According to PET-MAD-S 1.6 (machine-learned potential), Zn3SeTe2 (space group #44) has an energy of formation of -0.68 eV per atom.
At the GGA-PBEsol level, FeCoS2 (space group #44) shows a calculated band gap of 0.00 eV.
According to GGA-PBEsol, a sheet of WO2 (remark: without LO-TO splitting) has a top optical phonon of 715 cm⁻¹.
According to GGA-PBE, ZnHgTe2 (space group #160) (biaxially strained by +1% in the (0001) plane) has a volume of 33.3 Å³ per atom.
According to GW (G0W0@PBE), ScBiGa2O6 (space group #146) has a calculated smallest direct gap of 4.306 eV.
According to GGA-PBE, Sn3GeSi2N8 (space group #6) (biaxially strained by +2% in the (001) plane) has a volume of 14.3 Å³ per atom.
In the lab, Si0.5Ge0.5 (alloy, amorphous) shows an optical gap of 1.45 eV (film, hydrogenated a-Si,Ge:H, about 50 at.% Ge, glow discharge, Tauc plot). According to GW (G0W0@PBEsol), SiGe (space group #40) has a calculated band gap of 0.85 eV.
Measurements on Na3H6VO7 (R3) find a = 8.51, c = 7.788 Å (298 K, X-ray diffraction). At the GGA-PBE level, Na3H6VO7 (space group #146) shows a lattice constant a of 8.595 Å, a lattice constant c of 7.840 Å, a density of 2.364 g/cm³ and a mean distance to the nearest neighbour of 1.449 Å.
At the GGA-PBEsol level, MnN2O6 (space group #205) (ε_[111] = +1%, uniaxial) shows a hole mass (harmonic mean over directions) of 3.567 m_e, a largest spin moment on one atom of 4.491 μB, an energy relative to the unstrained cell of 0.087 meV/atom and a uniaxial stress, positive in tension of 0.424 GPa.
At the GGA-PBE level, Hf2Zr3C5 (space group R-3m) (+1% biaxial strain in the (10-10) plane) shows a density of states within about 0.2 eV of the Fermi level of 0.150 states/eV per atom, an energy relative to the unstrained cell of 3.944 meV/atom and a mean in-plane stress, positive in tension of 4.926 GPa.
At the GGA-PBEsol level, FePtPdNi (space group Pmmm) (+1% uniaxial strain along [010]) shows a volume of 13.2 Å³ per atom.
According to HSEsol, a sheet of HfSe2 (on the lattice of TiSe2) has a calculated band gap of 0.41 eV.
According to GGA-PBE, InAgO (space group P4/mmm) (on the lattice of InNaO) has a density of states within about 0.2 eV of the Fermi level of 0.202 states/eV per atom and a mean Fermi velocity of 5.866 10⁵ m/s.
According to SCAN, In4Se3 (space group #166) has a density of states within about 0.2 eV of the Fermi level of 0.407 states/eV per atom.
At the GGA-PBE level, Laves phase KBi2 shows an energy of formation of -0.29 eV per atom.
According to optB88-vdW, RuAl2 (space group I4/mmm) (+0.5% biaxial strain in the (001) plane) has a lowest optical phonon at the zone centre (negative if imaginary) of 233.8 cm⁻¹.